Simulation summary

When Al2InGa2P3As2 (Cm) is calculated with PBE (remark: doubtful), the hole mass (harmonic mean over directions) is 0.213 m_e.
When a (111)-oriented film of HfIr3 (about 9 Å thick, with Zr for the outermost Hf) is calculated with r²SCAN, the work function is 4.76 eV.
Experimentally, LiAsSe2 (Cc) has a band gap of 1.11 eV (powder). When LiAsSe2 (C2/m) is calculated with HSE06@PBE, the theoretical band gap is 0.28 eV.
We ran MACE-MPA-0 (machine-learned potential) on the PbSbO2Br (1 0 0) surface (I4mm) (5.9 Å film) and found that its surface energy is 0.37 J/m².